C15 NbCr2 [Fd-3m] was studied in OFR2, where its heat of formation equals 0.00 eV/atom. Experiment gives it a formation enthalpy of -8.701 kJ/mol (drop solution calorimetry). A neutral S vacancy defect in a sheet of WSTe (supercell of 36 atoms) was studied in MS0, where its electron affinity (EA) equals 4.03 eV.